First-principles data

When In3 S2 Se2 in C2/m is calculated with r2SCAN+rVV10, the formation energy is -0.7 eV/atom.

When Al24 Ru1 Ti7 in P4/mmm is calculated with DFT (r2SCAN), the volume is 15 Å³/atom.

We ran HSE06+D3 on Al4 Cd1 S1 Sb4 in R3m and found that its magnetic moment is 0.0 μB/atom.

We ran DFT (r2SCAN) on Cu1 In3 P2 Te2 in P-4m2 and found that its shear modulus is 27 GPa and its Young's modulus is 71 GPa.

When Sr2Al2O5 in Ima2 is calculated with DFT (r2SCAN), the electronic permittivity by r2SCAN is 3.29.

When Co1 Li6 Ni9 O20 in C2/m is calculated with DFT (r2SCAN), the volume is 9 Å³/atom.

When Y2FeC4 in Ibam is calculated with DFT (r2SCAN), the shear modulus is 69 GPa and the Young's modulus is 179 GPa.

When Co1 Li2 O2 in P-3m1 is calculated with DFT (r2SCAN), the magnetic moment is 0.0 μB/atom.

We ran r2SCAN+U on double perovskite Ca2FeWO6 and found that its bulk modulus is 151 GPa.

When the (013) facet of Al4 Tb1 in Imma is calculated with DFT (r2SCAN), the surface energy is 1.2 J/m2.

When the (10-11) surface of Zr3GaC2 in P63/mmc is calculated with DFT (r2SCAN), the surface energy is 2.1 J/m2.

When Al15 Ga1 N16 O16 Zn16 in Cm is calculated with r2SCANh, the calculated band gap is 3.3 eV.

When Ba1 P1 Ru1 in P4/nmm is calculated with r2SCAN+rVV10, the bulk modulus is 41 GPa.

When Fe4 Mn1 Si3 in Cmcm is calculated with DFT (r2SCAN), the largest atomic moment is 3.36 μB, the magnetisation is 0.00 T, the size of the spin polarisation at Fermi level is 0.00 % and the lead of parallel spins over the best other order is -4 meV per magnetic atom. In the lab, Fe4 Mn1 Si3 (alloy, P63/mcm) shows a saturation moment per atom of 0.9523 μB (20 K, vibrating-sample magnetometry).

We ran DD-r2SCANH with spin-orbit coupling on La2 O7 Sc2 Sr1 in I4/mmm and found that its excess of the least direct gap over the band gap by DD-r2SCANH is 0.07 eV.

When N2 W1 Zn1 in P63mc is calculated with hybrid DFT (HSE06), the calculated band gap is 0.4 eV.

We ran DFT (PBEsol) on C1 Hf6 N2 in P-31m and found that its calculated band gap is 0.0 eV.

When Ca2Pd5Cu5 in Pmmm is calculated with DFT (r2SCAN), the volume is 16 Å³/atom.

We ran DFT (r2SCAN) on Ag8 In1 Zn2 in C2/m and found that its density is 9.78 g/cm³, its energy above competing phases is 14 meV/atom, its cohesive energy is 2.59 eV/atom and its states at Fermi level is 0.25 per eV per atom.

When Te7 Y5 in C2/m is calculated with r2SCAN+rVV10, the bulk modulus is 39 GPa.

When O4 Pb2 Ti1 in Pmn21 (nonmagnetic calculation) is calculated with r2SCANh, the volume is 18 Å³/atom.

We ran DFT-LDA on ZrNb3C in Pnma and found that its bulk modulus is 190 GPa.

When As2 Pd2 Sr1 in I4/mmm is calculated with r2SCAN+rVV10, the shear modulus is 40 GPa and the Young's modulus is 104 GPa.

We ran DFT (r2SCAN) on Sc4FeGa12 in Im-3m and found that its largest atomic moment is 2.02 μB, its magnetisation is 0.07 T, its size of the spin polarisation at Fermi level is 38 % and its lead of parallel spins over the best other order is 29 meV per magnetic atom.

When the (111) facet of Hf2 Os1 Re1 in Fm-3m is calculated with DFT (r2SCAN), the work function is 4.0 eV.

We ran r2SCAN, without spin-orbit coupling, over all directions on Mg1 S1 in F-43m and found that its electron effective mass is 0.28 m_e.

When phosphorus incorporated on the tellurium sublattice in ordered Cd0.2Zn0.8Te in P3m1 is calculated with r2SCAN+rVV10, against HSE06's band edges, the defect's acceptor level, above the valence-band top is 0.31 eV and the defect's deepest level, from the nearer band edge is 0.31 eV.

We ran DFT (r2SCAN) on the (112) facet of Cu1 P1 Si1 Zr1 in P4/nmm and found that its surface energy is 1.6 J/m2.

When TaMn3 in P3m1 is calculated with DFT (r2SCAN), the density is 10.23 g/cm³, the energy above competing phases is 22 meV/atom, the cohesive energy is 4.45 eV/atom and the states at Fermi level is 0.62 per eV per atom.

When the (102) facet of Ba1 Pt1 Zn1 in Pnma is calculated with DFT (r2SCAN), the surface energy is 0.6 J/m2.

We ran r2SCAN+rVV10 on La3ZrO in Pm-3m and found that its formation energy is -1.2 eV/atom.

We ran RPBE on the (211) facet of In3 Te1 in Imma and found that its surface energy is 0.1 J/m2.